{"compound": "BeZn3Te2S2", "space_group": "C2", "method": "r²SCAN+D3(BJ)", "electron band mass [m₀]": 0.18}
{"compound": "calcium bismuthide", "space_group": "#164", "method": "DFT-HSE06", "remark": "doubtful: it relaxed to a cell whose proportions differ from the given one's by over 8%", "formation energy per atom [eV atom⁻¹]": -1.0, "measured": "formation enthalpy -448 kJ/mol (La2O3 type (D5_2), 298 K)"}
{"compound": "B₂AsP", "space_group": "#8", "method": "optB86b-vdW", "mixing enthalpy with respect to P63mc BAs and P63mc BP [meV atom⁻¹]": 16.60}
{"compound": "Cd4ZnSTe4", "space_group": "R3m", "system": "-0.5% biaxial strain in the (11-20) plane", "method": "r²SCAN0", "calculated smallest direct gap [eV]": 2.076, "E(ε) − E(0) [meV atom⁻¹]": 0.396, "⟨σ∥⟩ (tension positive) [GPa]": -0.403}
{"compound": "MoNbTa₄C₃", "space_group": "#156", "method": "DFT-PBEsol", "C44 [GPa]": 120.7, "Hill-averaged Poisson ratio": 0.274, "longitudinal sound velocity vl (polycrystalline) [km s⁻¹]": 5.915, "transverse elastic wave velocity in the polycrystal [km s⁻¹]": 3.301, "Debye temperature (elastic) [K]": 460.4}
{"compound": "SnPb₅Te₆", "space_group": "#12", "method": "SCAN", "formation energy per atom [eV atom⁻¹]": -0.4}
{"compound": "Cd₃HgS₃Se", "space_group": "#160", "method": "PBEsol+D3(BJ)", "remark": "doubtful: the gap is so narrow that the bands may be inverted", "reciprocal of the direction-averaged inverse hole effective mass [m₀]": 0.114}
{"compound": "Hg₄CdS₃Te₂", "space_group": "#160", "method": "DFT-HSE06", "mean atomic volume [Å^3/atom]": 30}
{"compound": "AlNi₂Mg", "space_group": "#123", "system": "under uniaxial strain of +2.25% in the [110] direction, other dimensions fixed", "method": "AM05", "lowest zone-center optical phonon frequency (negative if imaginary) [cm⁻¹]": 161.6}
{"compound": "In₃Sc₂Y", "space_group": "#123", "method": "TM", "density of states within about 0.2 eV of the Fermi energy [states/eV per atom]": 0.586}
{"compound": "Na2Ga2OSe3", "space_group": "C2", "system": "-0.5% uniaxial strain along [010]", "method": "DFT-r2SCAN", "calculated E_gap [eV]": 2.3}
{"compound": "beta-gallium(II) sulfide", "system": "uniaxial strain ε = +3% along [112̄0]", "method": "HSE06+D3", "calculated E_gap [eV]": 2.2, "measured": "unstrained GaS (2H beta layered hexagonal, P63/mmc): band gap 2.58 eV (300 K, optical absorption)"}
{"compound": "CdPbSe₂", "space_group": "#26", "method": "DFT-PBEsol", "static k value": 13}
{"compound": "SrH₂PbO₂BrCl", "space_group": "#8", "method": "LAK", "remark": "doubtful", "reciprocal of the direction-averaged inverse hole effective mass [m₀]": 2.672}
{"compound": "cubic antiperovskite Ca3GeO", "space_group": "Pm-3m", "system": "at 4 GPa", "method": "B3PW91", "calculated E_gap [eV]": 0.0, "measured": "Ca3GeO (Imma) at ambient pressure: band gap 0.8 eV (powder, diffuse reflectance)"}
{"compound": "rutile SnO2", "space_group": "P42/mnm", "system": "+1.2% shear strain between [001] and [110]", "method": "PET-MAD-S 1.6+D3(BJ) (machine-learned potential)", "E(ε) − E(0) [meV atom⁻¹]": 0.487, "shear component of the stress tensor [GPa]": 1.140}
{"compound": "Mg₄Te₃S", "space_group": "#8", "method": "DFT-PBEsol", "longitudinal sound velocity vl (polycrystalline) [km s⁻¹]": 3.952, "transverse elastic wave velocity in the polycrystal [km s⁻¹]": 1.853, "Debye temperature (elastic) [K]": 199.3}
{"compound": "Mo₅Nb₃", "space_group": "#38", "method": "DFT-PBEsol", "formation energy per atom [eV atom⁻¹]": -0.1}
{"compound": "BaKSb", "space_group": "#216", "method": "DFT-PBEsol", "Hill-averaged Poisson ratio": 0.300, "longitudinal sound velocity vl (polycrystalline) [km s⁻¹]": 3.043, "transverse elastic wave velocity in the polycrystal [km s⁻¹]": 1.626, "Debye temperature (elastic) [K]": 152.4}
{"compound": "GaAlBaPo₄", "space_group": "#23", "method": "DFT-HSE06", "calculated E_gap [eV]": 1.0}
{"compound": "LuLi₃Br₆", "space_group": "#146", "method": "DFT-PBEsol", "static k value": 10}
{"compound": "TaS2", "space_group": "R-3m", "system": "+6.75% shear strain between [11-20] and [1-100]", "method": "r²SCAN+rVV10", "density of states within about 0.2 eV of the Fermi energy [states/eV per atom]": 0.485, "mean Fermi speed [10⁵ m/s]": 5.593, "E(ε) − E(0) [meV atom⁻¹]": 17.79, "shear component of the stress tensor [GPa]": 4.381}
{"compound": "Ba₂Sb", "space_group": "#139", "method": "r²SCAN+SOC", "mean atomic volume [Å^3/atom]": 44}
{"compound": "Bi₃Al₃Cd₃SeS₂", "space_group": "#8", "method": "DFT-r2SCAN", "mean atomic volume [Å^3/atom]": 29}